Computed values

r2SCAN+rVV10 gives a Pd atom occupying an In lattice site (3-fold site) in In3 Se4 (No. 166) (1 out of 12) a cell length a of 3.974 Å, a lattice parameter c of 37.88 Å, an average nearest-neighbor distance at the 3-coordinate dopant site of 2.580 Å and a ΔV/V (per-atom volumes) of -2.114 %.

DFT-r2SCAN predicts that a Ni atom occupying a C lattice site (2-fold site) in C3 Mg2 (No. 58) (1 out of 24) has a cell length a of 5.340 Å, a lattice parameter b of 6.466 Å, a lattice parameter c of 3.715 Å, an average nearest-neighbor distance at the 2-coordinate dopant site of 1.695 Å and a ΔV/V (per-atom volumes) of 2.426 %.

DFT-r2SCAN gives Ag3 Ba1 O6 Sr2 (No. 12) a cell length a of 9.186 Å, a lattice parameter b of 5.976 Å, a lattice parameter c of 6.887 Å, a volumetric mass density of 6.546 g cm⁻³, a mean NN distance of 2.249 Å and a lattice parameter β (conventional cell) of 100.7 deg.

DFT-PBEsol gives Cu2 Eu3 P4 Zn2 (No. 164) a cell length a of 4.002 Å and a lattice parameter c of 14.74 Å. Experiment gives it a = 4.15, c = 15.21 Å (diffraction).

DFT-r2SCAN predicts that Ir3 Ni7 (No. 12) has a cell length a of 12.96 Å, a lattice parameter b of 3.619 Å and a lattice parameter c of 5.079 Å.

DFT-r2SCAN gives Pt3B2 (R-3c) a cell length a of 5.912 Å and a lattice parameter c of 12.17 Å.

DFT-PBEsol predicts that Co2 Cr1 Ir1 (No. 63) has a cell length a of 5.099 Å, a lattice parameter b of 8.778 Å and a lattice parameter c of 4.016 Å.

DFT-r2SCAN gives Ge5 Ru3 Y2 (No. 15) a cell length a of 13.68 Å, a lattice parameter b of 9.823 Å and a lattice parameter c of 5.753 Å.

DFT-r2SCAN predicts that a Ga atom occupying a Ge lattice site in Cr3 Ge1 (No. 223) (1 out of 8) has a cell length a of 4.547 Å, an average nearest-neighbor distance at the 12-coordinate dopant site of 2.544 Å and a ΔV/V (per-atom volumes) of 0.052 %.

DFT-PBEsol predicts that a Cr atom occupying a Fe lattice site in Fe2 Mg1 Pd9 (No. 123) (1 out of 8) has a cell length a of 3.853 Å, a lattice parameter c of 11.55 Å, an average nearest-neighbor distance at the 12-coordinate dopant site of 2.713 Å and a ΔV/V (per-atom volumes) of 0.127 %.

DFT-r2SCAN predicts that a Na atom occupying a Ca lattice site in Au1 Ca2 Pt1 (No. 225) (1 out of 16) has a cell length a of 7.057 Å, an average nearest-neighbor distance at the 8-coordinate dopant site of 3.101 Å and a ΔV/V (per-atom volumes) of -0.436 %.

DFT-r2SCAN predicts that a Cr atom occupying a Ru lattice site in La1 O6 Ru1 Sb1 (No. 149) (1 out of 6) has a cell length a of 5.257 Å, a lattice parameter c of 5.190 Å, an average nearest-neighbor distance at the 6-coordinate dopant site of 2.000 Å and a ΔV/V (per-atom volumes) of -0.441 %.